Computed values

PET-OMat-S (machine-learned potential) predicts that La$_{2}$PtSi$_{6}$ in Amm2, No. 38 (remark: without LO-TO splitting) has an ω$_{max}$(Γ) of 441 cm^-1.
DFT-PBEsol gives SnGe3O8 in Cmmm (+2.4% uniaxial strain along [010], other dimensions held) a directionally averaged hole effective mass (harmonic mean) of 1.395 mₑ, a strain energy E$_{s}$ of 7.388 meV per atom and an axial stress under uniaxial loading (tensile positive) of 9.766 GPa.
MACE-MPA-0 (machine-learned potential) predicts that Mg$_{2}$SSe in P4/mmm, No. 123 (-0.75% uniaxial strain parallel to [110]) (remark: without LO-TO splitting) has an ω$_{max}$(Γ) of 252 cm^-1.
PET-OMat-S (machine-learned potential) predicts that CoCuSbAs in P3m1, No. 156 has an E$_{form}$ of -0.07 eV per atom.
GLLB-SC gives Na2H2SbCl in Pm (at 4 GPa) a directionally averaged hole effective mass (harmonic mean) of 0.836 mₑ.
DFT-r2SCAN predicts that ZnSc$_{2}$PbO$_{6}$ in P$\bar{6}$m2, No. 187 has a calculated electronic band gap of 0.00 eV.
SevenNet-0 (machine-learned potential) gives Li$_{4}$CaCdGe$_{2}$ in R$\bar{3}$m, No. 166 an E$_{form}$ of -0.36 eV per atom.
In experiments on SrTiO3 (Pm-3m) at ambient pressure, the band gap is 3.2 eV (298 K). DFT-HSE06 predicts that cubic strontium titanium trioxide (at p = 20 GPa) has a calculated electronic band gap of 3.57 eV.
PET-OMAD-S (machine-learned potential) predicts that RbKCl$_{2}$ in P4/mmm, No. 123 (uniaxially strained by -2.4% along [001], zero transverse strain) has a strain energy E$_{s}$ of 2.435 meV per atom and an axial stress under uniaxial loading (tensile positive) of -1.194 GPa.
DFT (LDA) predicts that Pb$_{2}$TiSnO$_{6}$ in P4mm, No. 99 ((001) plane strained biaxially by +1%) has a calculated electronic band gap of 1.62 eV.
Measurements on CaF2 (Fm-3m) find a volume of 13.59 Å³/atom (298 K, diffraction). BLYP gives fluorite calcium difluoride a cell volume per atom of 14.4 Å³ per atom.
DFT-PBEsol gives InGa$_{2}$P$_{3}$ in I$\bar{4}$m2, No. 119 (-3.6% uniaxial strain parallel to [100]) (remark: doubtful) an effective mass of electrons of 0.10 mₑ.
Experimentally, BaSnP2O8 (C2/m) has a = 8.214, b = 5.246, c = 7.894 Å (single crystal, single-crystal X-ray diffraction, on the paper's own axes). Experimentally, unstrained BaSnP2O8 (C2/m) has a density of 4.369 g/cm³ (single crystal, 298 K, X-ray density, single-crystal X-ray diffraction). DFT-PBE gives α-BaSnP$_{2}$O$_{8}$ (-4.5% uniaxial strain parallel to [010]) a lattice parameter a of 8.541 Å, a b of 5.066 Å, a c-axis length of 8.130 Å, a theoretical density of 4.222 g/cc, a mean NN distance of 1.689 Å and a shortest bond length from Sn to its first coordination sphere of 2.035 Å.
HSE06@PBE gives Li$_{2}$MgNb$_{2}$O$_{7}$ in I4/mmm, No. 139 a calculated direct gap E$_{g}$,dir of 4.039 eV.
DFT-PBEsol predicts that YSc$_{2}$N$_{3}$ in I4/mmm, No. 139 ((001) plane strained biaxially by +0.8%) (remark: without LO-TO splitting) has an ω$_{max}$(Γ) of 590 cm^-1.
In experiments on Ca3ZnMnO6 (R-3c), the ordered moment is 2.43 μB (for Mn, neutron powder diffraction). PBE+U predicts that Ca$_{3}$ZnMnO$_{6}$ in R$\bar{3}$c, No. 167 has a largest local magnetic moment (spin contribution) of 3.030 μB.
DFT-PBE gives CaNb2Se6 in P42/mnm a cell volume per atom of 27.2 Å³ per atom.
DFT-PBE gives Ti$_{2}$NbVSi$_{4}$ in Pmmm, No. 47 a cell volume per atom of 14.5 Å³ per atom.
CHGNet 0.3.0 (machine-learned potential) predicts that α-diplatinum silicide (+2.4% uniaxial strain parallel to [100]) (remark: doubtful) has a strain energy E$_{s}$ of 2.409 meV per atom and an axial stress under uniaxial loading (tensile positive) of 1.733 GPa.
GLLB-SC gives Ge$_{3}$Se$_{2}$S$_{4}$ in P$\bar{1}$, No. 2 an effective mass of electrons of 0.35 mₑ.
DFT-PBEsol predicts that MgHfAgTl in F-43m has a calculated electronic band gap of 0.00 eV.
DFT-PBEsol predicts that In$_{8}$P$_{7}$As in Fmm2, No. 42 has an E$_{form}$ of -0.20 eV per atom.
DFT-HSE06 predicts that CdZnS$_{2}$ in P$\bar{4}$m2, No. 115 ((001) plane strained biaxially by -1.5%) has a calculated direct gap E$_{g}$,dir of 2.125 eV.
PBE+D3(BJ) predicts that PbMg$_{2}$I$_{6}$ in R3m, No. 160 (-2.4% uniaxial strain parallel to [0001]) has a lattice parameter a of 4.245 Å, a c-axis length of 61.28 Å, a theoretical density of 5.298 g/cc, a mean NN distance of 3.024 Å, a shortest bond length from I to its first coordination sphere of 2.939 Å and a d$_{max}$ from I to its first coordination shell of 3.195 Å.
DFT-PBEsol predicts that Eu$_{3}$O$_{2}$S in P$\bar{3}$m1, No. 164 has a lattice parameter a of 3.668 Å, a c-axis length of 9.102 Å, a theoretical density of 8.141 g/cc and a mean NN distance of 2.568 Å.
DFT-PBEsol gives titanium orthosilicate (TiSiO$_{4}$) in F$\bar{4}$3m, No. 216 an isotropic Poisson ratio (VRH) of 0.397, a longitudinal sound speed in the polycrystalline material of 8.939 km s⁻¹, an aggregate shear-wave velocity V$_{S}$ of 3.697 km s⁻¹ and a Debye temperature Θ$_{D}$ from the average sound velocity of 454.2 K.
DFT (LDA) predicts that W$_{2}$Sn$_{2}$SSe$_{7}$ in Pm, No. 6 has an E$_{form}$ of -0.36 eV per atom.
DFT-PBEsol gives normal spinel magnesium orthostannate in Fd$\bar{3}$m, No. 227 (at p = 2.5 GPa) a lowest Γ-point phonon frequency excluding acoustic modes (imaginary reported as negative) of 148.0 cm^-1, an average ε$_{∞}$ of 3.836, a direction-averaged n(0) of 1.958 and a n$_{e}$ − n$_{o}$ of 0.000.
PBE+D3(BJ) gives SbB$_{5}$P$_{6}$ in Amm2, No. 38 an E$_{form}$ of 0.43 eV per atom.
PET-OMat-S (machine-learned potential) gives InScAlN$_{3}$ in P3m1, No. 156 an E$_{form}$ of -0.95 eV per atom.
DFT (LDA) gives a sheet of SnPtS$_{4}$ an ionization potential of 6.23 eV.
In the lab, Si (Fd-3m) shows a band gap of 1.12 eV (diamond structure). DFT-PBE predicts that c-elemental silicon has a calculated electronic band gap of 0.58 eV.